Calculated properties

With PET-OMAD-S (machine-learned potential), we obtain for CaAu$_{4}$In$_{2}$ (I4/mmm) a formation energy per atom of -0.42 eV per atom.
Calculations on Ac2SiI2 (P-3m1) (+2% biaxial strain in the (0001) plane, other dimensions held) with rev-vdW-DF2 yield a harmonic mean of the directional hole effective masses of 0.499 m_0, an E(ε) − E(0) of 6.662 meV atom⁻¹ and a mean in-plane normal stress in the tension-positive convention of 1.268 GPa.
In experiments on BaGe2 (I41/amd), the volume is 27.93 Å³/atom (diffraction). Calculations on BaGe$_{2}$ (barium digermanide) (P6/mmm) with MACE-MPA-0 (machine-learned potential) yield a volume per atom of 29.5 Å³ per atom.
Calculations on CsAgAu$_{2}$Se$_{2}$ (C2/c) with PBEsol yield a formation energy per atom of -0.41 eV per atom.
With WC, we obtain for ZnMnF$_{6}$ (P312) a largest atomic spin magnetic moment of 2.674 μB.
With HSE06+D3, we obtain for C$_{6}$H$_{10}$F$_{6}$N$_{2}$Si (P2/c) (at 4 GPa) an electron effective mass m* of 1.69 m_0.
With HSE06, we obtain for ordered Sr$_{0.5}$Ca$_{0.5}$MgCu$_{2}$ (P4/mmm) (+2% uniaxial strain parallel to [100]) a calculated energy band gap of 0.00 eV.
With LAK, we obtain for La$_{4}$SeS$_{3}$O$_{4}$ (Cm) (at 6 GPa) (remark: doubtful) a harmonic mean of the directional hole effective masses of 0.906 m_0.
Calculations on Pd$_{5}$CuP (P4/mmm) with PBEsol yield a formation energy per atom of -0.33 eV per atom.
Calculations on ordered ScRh$_{2}$Ga$_{0.5}$Al$_{0.5}$ (P4/mmm) with MACE-MPA-0 (machine-learned potential) yield a C$_{44}$ of 90.16 GPa, a Poisson's ratio ν$_{H}$ in the Hill approximation of 0.304, an isotropic aggregate V$_{P}$ of 5.809 km/s, an aggregate shear-wave velocity V$_{S}$ of 3.081 km/s and a Debye temperature (elastic) of 414.6 K.
With rVV10, we obtain for Ti5SSe9 (P3m1) a formation energy per atom of -1.12 eV per atom.
With MACE-MPA-0 (machine-learned potential), we obtain for Sc$_{5}$TiZn$_{6}$ (Immm) a volume per atom of 18.0 Å³ per atom.
Calculations on V$_{7}$Co (Im$\bar{3}$m) with HSE06 yield a formation energy per atom of -0.02 eV per atom.
Calculations on MgZr$_{2}$ScRu$_{2}$ (I4/mmm) with vdW-DF yield a density of states within about 0.4 eV of the Fermi energy of 0.660 states/eV per atom.
With PBEsol, we obtain for Nb$_{2}$VNi (Ama2) (-0.8% uniaxial strain parallel to [010]) a volume per atom of 14.7 Å³ per atom.
Calculations on Mg$_{2}$Pb$_{3}$S$_{3}$Se$_{2}$ (R$\bar{3}$m) with mTASK yield a calculated energy band gap of 1.62 eV.